First-principles data

SnS (P-6m2, no. 187) | r2SCAN meta-GGA | calculated energy gap: 0.00 eV; vs observed: SnS (Pnma): band gap = 1.06 eV (single crystal, XPS and inverse photoemission)
Y3O4Cl (P4/mmm, no. 123) | DFT (PBEsol) | a: 3.857 angstrom | unit cell dimension c: 8.785 angstrom | theoretical density: 4.652 g/cm3 | average nearest-neighbour interatomic distance: 2.329 angstrom
marcasite-type RuAs2 (Pnnm), +2.4% biaxial strain in the (001) plane | MS2 | volume per atom: 17.1 Å3/atom; vs observed: unstrained RuAs2 (Pnnm): volume = 16.61 Å³/atom (diffraction)
Na3PS2Se2 (Cc, no. 9), Cc atomic arrangement | MACE-MPA-0 (machine-learned potential) | Hill shear modulus: 6.97 GPa | Young's modulus E in the Hill approximation: 18.87 GPa | max. Γ phonon freq. (computed cell): 488.1 cm-1